Simulation summary

[DFT-LDA] trigonal Ru2Ni (space group P-3m1, no. 164), Co_{Ru} center, Co doping level: 25%: electronic density of states near the Fermi level (within about 0.4 eV) = 1.386 states/eV per atom, spin polarisation of the electronic states near the Fermi level = -8.63 %, M_tot per cell = 1.637 Bohr magnetons, largest local spin magnetic moment μ_spin = 1.292 Bohr magnetons
[GGA-PBEsol] defect chalcopyrite CdGa2Se4: maximum zone-centre vibrational frequency of the computational cell = 253.4 cm^-1
[GGA-PBE] Hf2CSi (space group Pmn21), (100) surface, 4.8 Å film (remark: doubtful: it includes the strain energy of another functional's geometry): surface energy = 2.40 J/m²
[GGA-PBEsol] orthorhombic NbMoN2 (space group Pmm2, no. 25), Sb_{Mo} center, Sb doping level: 12.5%: lattice parameter a = 2.872 Å, cell length b = 2.912 Å, c-axis length = 5.033 Å, mean dopant–neighbour distance over the 6 closest atoms = 2.354 Å, ΔV/V (per-atom volumes) = 2.558 %
[GGA-PBEsol] monoclinic Y2Al3SnSi(010) (space group Cm, no. 8), film thickness 10.3 Å: E_vac − EF = 3.96 eV
[PBE+D3(BJ)] skippenite (Bi2Se2Te), sheet, 3 monolayers: cleavage energy = 0.42 J/m²
[PBEsol+D3] cubic AuGa2(111) (space group Fm-3m, no. 225), film thickness 14.1 Å (remark: doubtful: it includes the strain energy of another functional's geometry): surface energy = 1.11 J/m²
[r²SCAN] orthorhombic Sn2GeSiO8 (space group Cmmm, no. 65), Ga_{Ge} center, 1/4 substitution: substitutional energy = 0.98 eV
[HSEsol] MgSnO3, (0001) film, about 10 Å thick: ionization energy = 7.39 eV
[vdW-DF] orthorhombic TaW(100) (space group Cmmm, no. 65), film thickness 6.5 Å: electronic density of states near the Fermi level (within about 0.2 eV) = 1.579 states/eV per atom
[MACE-MPA-0 (machine-learned potential)] ZnNi2O4 spinel: atomic volume = 10.2 Å³ per atom
[WC] α-Li2O: calculated widest band gap in the vicinity of the Fermi level = 4.897 eV, calculated energy of the lowest unoccupied state relative to the highest occupied state = 4.897 eV; vs experiment: band gap 8.0 eV
[r²SCAN+D3(BJ)] monoclinic HfGeZrTiO8 (space group P2, no. 3) (remark: doubtful): orientationally averaged effective hole mass (harmonic average) = 5.277 m₀
[rSCAN] orthorhombic Sr3P4(010) (space group Fdd2, no. 43), film thickness 8.6 Å: electron affinity = 2.08 eV
[GGA-PBE] γ-TiCu: atomic volume = 14.4 Å³ per atom; vs experiment: volume 14.22 Å³/atom (diffraction)
[GGA-PBEsol] AgCuNiSn (space group F-43m): electronic density of states near the Fermi level (within about 0.4 eV) = 0.400 states/eV per atom
[DFT-LDA] InBAlAs3 (space group Imm2), (100) surface, 3.8 Å film (remark: doubtful: it includes the strain energy of another functional's geometry): surface energy = 0.64 J/m²
[MACE-MPA-0 (machine-learned potential)] orthorhombic TaNbO5 (space group Pmc2_1, no. 26) (remark: doubtful: it relaxed to a cell whose proportions differ from the given one's by over 8%): atomic volume = 17.6 Å³ per atom
[GGA-PBEsol] NbWO4 (space group P-421m): electronic density of states near the Fermi level (within about 0.4 eV) = 0.383 states/eV per atom
[PBE0] monoclinic MgZn2O3 (space group Cm, no. 8): calculated widest band gap in the vicinity of the Fermi level = 3.927 eV, calculated energy of the lowest unoccupied state relative to the highest occupied state = 3.927 eV; vs experiment: MgZn2O3 (alloy, P63mc): band gap 3.99 eV (film, optical transmission)
[rev-vdW-DF2] SrSi (space group Cmcm), (100) surface, 7.1 Å film: calculated energy gap = 0.00 eV
[r²SCAN] α-MgSO4, Va_{O}^0 center (3-fold site), 36 atoms per supercell, pure elements as reference: energy of formation = 3.77 eV
[GGA-PBEsol] trigonal InSb (space group P3m1, no. 156), P_{Sb} center, 1/18 substitution: lattice parameter a = 4.574 Å, c-axis length = 7.531 Å, mean dopant–neighbour distance over the 4 closest atoms = 2.605 Å, ΔV/V (per-atom volumes) = -1.726 %
[GGA-PBEsol] TiTaO4 (space group Cmmm), (010) surface, 13.5 Å film: ⟨dNN⟩ = 1.960 Å, film thickness (nucleus to nucleus) = 12.88 Å, minimum interatomic distance = 1.851 Å
[GGA-PBE] hexagonal EuGe2(11-20) (space group P6/mmm, no. 191), film thickness 11.0 Å: surface energy = 0.53 J/m²
[GGA-PBE] ZB GaAs(110), film thickness 14.2 Å: ⟨dNN⟩ = 2.485 Å, film thickness (nucleus to nucleus) = 12.72 Å, minimum interatomic distance = 2.465 Å
[GGA-PBEsol] tetragonal HfZrTi2O8 (space group P-4m2, no. 115) (remark: doubtful: it includes the strain energy of another functional's geometry): ΔE_mix vs. P-4m2 HfZr3O8 and P-4m2 HfTi3O8 = 28.10 meV atom⁻¹
[DFT-LDA] hexagonal YSc3B8 (space group P6/mmm, no. 191): electronic density of states near the Fermi level (within about 0.4 eV) = 0.315 states/eV per atom
[r²SCAN] monoclinic HfTa4C5(100) (space group C2/m, no. 12), film thickness 9.1 Å (remark: doubtful: it includes the strain energy of another functional's geometry): surface energy = 3.76 J/m²
[HSE] tetragonal YInGa2N4 (space group I-4, no. 82), Ca_{Y} center, 1/4 substitution: calculated widest band gap in the vicinity of the Fermi level = 1.521 eV, calculated energy of the lowest unoccupied state relative to the highest occupied state = 0.000 eV, M_tot per cell = 1 Bohr magnetons, largest local spin magnetic moment μ_spin = 0.177 Bohr magnetons
[PBE+D3(BJ)] As2Se3, sheet: ionization energy = 4.94 eV
[revPBE] Ge3Si (space group R3m), Sb substituting for Ge (next to 1 Ge and 3 Si), 1 in 21 (remark: doubtful: it includes the strain energy of another functional's geometry): substitutional energy = 0.91 eV